formula  symmetry  system  functional  remark  top optical phonon [cm⁻¹]  lab value
GaTaP  No. 129  -  HSE03  without LO-TO splitting  344  -
mercury(II) selenide (HgSe)  No. 154  -2.25% [11̄00] uniaxial strain  DFT (r2SCAN)  without LO-TO splitting  226  unstrained HgSe (F-43m): highest zone-centre phonon = 132 cm⁻¹ (far-infrared reflectivity)
epsilon1-tricopper germanide  -  uniaxially strained by -1.5% along [001], zero transverse strain  DFT (r2SCAN)  without LO-TO splitting  246  -
ordered In₀.₂₅Ga₀.₇₅P₀.₇₅Sb₀.₂₅  No. 6  -  BEEF-vdW  without LO-TO splitting  327  -
RuSr₂H₆  No. 225  +3% (001) biaxial strain  DFT (PBEsol)  without LO-TO splitting  1764  -
SrMgSi3  I-4m2  -  PET-MAD-S 1.6 (machine-learned potential)  without LO-TO splitting  359  -
LuCN₂F  No. 63  -  DFT (LDA)  without LO-TO splitting  2131  -
B20 RuGe  P213  +2% uniaxial strain along [111]  DFT (r2SCAN)  without LO-TO splitting  299  -
ordered Cd₀.₂₅Hg₀.₇₅S₀.₂₅Te₀.₇₅  No. 38  +0.8% (001) biaxial strain  Stillinger-Weber (force field)  without LO-TO splitting  333  -
Ba₂TeH₂  No. 164  at 8 GPa  BLYP  without LO-TO splitting  864  -
cadmium carbodiimide (CdCN₂)  No. 166  under +3% shear between [0001] and [112̄0]  hybrid DFT (HSE06)  without LO-TO splitting  2088  -
VTl₂F₆  No. 225  uniaxially strained by +1.6% along [111], zero transverse strain  MACE-MPA-0 (machine-learned potential)  without LO-TO splitting  575  -
AlMnSi  No. 139  -  DFT (r2SCAN)  without LO-TO splitting  488  -
Te₂Se  No. 186  +2% [11̄00] uniaxial strain  r²SCAN+D3(BJ)  without LO-TO splitting  200  -
MoSeTe  No. 164  -  r²SCAN+rVV10  without LO-TO splitting  286  -
La₂SeF₂Cl₂  No. 166  -2.4% [11̄00] uniaxial strain  HSE06+D3(BJ)  without LO-TO splitting  353  -